crystal & experiment & functional & average volume per atom [Å3/atom] \\
\hline
cinnabar HgTe & HgTe (F-43m): volume = 33.50 Å³/atom (diffraction) & DFT (PBE) & 34 \\
ε-Ni3N & - & MACE-MPA-0 (machine-learned potential) & 10 \\